Compound & Space group & Functional & Remark & Result & lab value \\
\hline
Ca5P8 & C2/m & r2SCAN meta-GGA & - & atomic volume 22.5 Å^3/atom & - \\
ScSb₅O₉ & Cm & r2SCAN+rVV10 & - & magnetic moment 0.00 μB per atom & - \\
Li₂B₂Se₅ & C2/c & r2SCAN meta-GGA & - & heat of formation -0.61 eV/atom & - \\
CoGaGe & Pnma & r2SCAN meta-GGA & - & magnetic moment 0.00 μB per atom & - \\
BaLaF5 & C2/c & HSE06 hybrid DFT & - & calculated minimum direct energy gap 9.36 eV & - \\
Ba₄Nb₂O₉ & P6₃/m & r2SCAN meta-GGA & - & mass per unit volume 5.49 g/cm³; signed distance to the hull of all other phases (positive above) -5 meV atom⁻¹; E_coh per atom 6.25 eV/atom & - \\
MnPt₇Ge₂ & I4/mmm & r2SCAN meta-GGA & - & atomic volume 16.0 Å^3/atom & - \\
KAlTe₂ & I4/mcm & r2SCAN+rVV10 & - & K_0 24 GPa & - \\
marcasite-type NiSb₂ & - & PBEsol+DMFT at 600 K with a fixed double counting & - & relative DMFT spectral weight of the magnetic ions at the poorer gap edge (taken as 0 for no gap or a gap set by a wide band) 0.00 % & - \\
Cr3Si-type Mo₃Os & - & r2SCAN meta-GGA & - & magnetic moment 0.00 μB per atom & - \\
Hf₃SnO₈ & P2 & G0W0 with the Bethe-Salpeter equation (from r2SCAN) & - & lowest zero-momentum exciton energy E_X (G0W0/BSE) 5.58 eV; calculated binding energy of the exciton associated with the optical gap 0.61 eV & - \\
Cu₃SiO₄ & C2 & r2SCANh & - & largest local moment 0.56 μB; spontaneous magnetization 0.00 T; magnetic energy difference ΔE = E_other − E_FM (lowest-energy other order) -10 meV per magnetic atom & - \\
wurtzite BeO (213̄0) surface & P6₃mc & r2SCAN meta-GGA & - & surface formation energy 1.63 J/m2 & - \\
α-Sn₂P₂O₇ & - & r2SCAN meta-GGA & - & heat of formation -2.04 eV/atom & - \\
Ca₃SbN & Pm3̄m & the RPA on formation and cohesion (on r2SCAN's orbitals) & - & E_f (RPA) -1.20 eV/atom; cohesive energy E_coh from ACFDT-RPA 3.63 eV/atom & - \\
rock-salt LaSb & Fm-3m & r2SCAN+rVV10 & - & mass per unit volume 6.21 g/cm³; signed distance to the hull of all other phases (positive above) -270 meV atom⁻¹; E_coh per atom 5.03 eV/atom; density of states at the Fermi level 0.07 per eV per atom & cohesive energy = 913 kJ/mol (heats of formation) \\
Zr₁₅VO₃₂ & P1 & r2SCAN+DMFT on the frontier bands at 600 K, paramagnetic & - & paramagnetic band gap from DMFT on the frontier bands 2.69 eV; lasting local magnetic moment from dynamical mean-field theory for the frontier bands 1 μB & - \\
anticotunnite Li₂O (0 0 1) surface & - & r2SCAN meta-GGA & - & ionization energy 3.96 eV & - \\
K2PbIn2O6 & Cmcm & r2SCAN meta-GGA & - & K_0 76 GPa & - \\
Chevrel-phase BaMo₆Se₈ & - & r2SCAN meta-GGA & - & heat of formation -0.87 eV/atom & - \\
CaLa₂S₄ & I4̄2d & G0W0 with spin-orbit coupling & - & calculated band gap 3.56 eV & CaLa2S4 (Th3P4 type, I-43d): band gap = 2.7 eV (powder) \\
SrCaGe & F4̄3m & r2SCAN meta-GGA & - & mass per unit volume 3.27 g/cm³; signed distance to the hull of all other phases (positive above) 60 meV atom⁻¹; E_coh per atom 3.26 eV/atom & - \\
CdAl₄As₄Se & R3m & HSE06 hybrid DFT & - & calculated band gap 2.22 eV & - \\
CsBa₂Cr₂F₁₁ (0 0 1) surface & I4/mmm & r2SCAN+U & - & surface formation energy 0.47 J/m2 & - \\
Y₃Ni₃Ga₈ & Immm & GGA-PBEsol & - & magnetic moment 0.00 μB per atom & - \\
K₃SbO₄ (1 0 1̄) surface & P2/c & r2SCAN meta-GGA & - & ionization energy 4.11 eV & - \\
In2AlAs3 & Cc & the RPA on the bulk modulus (on r2SCAN's orbitals) & - & B_0 (RPA) 63.9 GPa & - \\
Pb₃TiO₅ & P2₁ & r2SCAN+rVV10 & - & heat of formation -1.96 eV/atom & - \\
γ-Ni₂SiO₄ & - & r2SCAN+U & - & heat of formation -2.05 eV/atom & formation enthalpy = -1390 kJ/mol, or -2.058 eV/atom (powder, 298.15 K) \\
SrRhCd & P21/c & r2SCAN meta-GGA & - & K_0 59 GPa & - \\
TiTaN & P3m1 & r2SCAN+DMFT at 600 K & - & relative DMFT spectral weight of the magnetic ions at the poorer gap edge (taken as 0 for no gap or a gap set by a wide band) 0.00 % & - \\
MgSnN₂ (3 2 0) surface & Pna2₁ & r2SCAN meta-GGA & may be polar & surface formation energy 1.88 J/m2 & - \\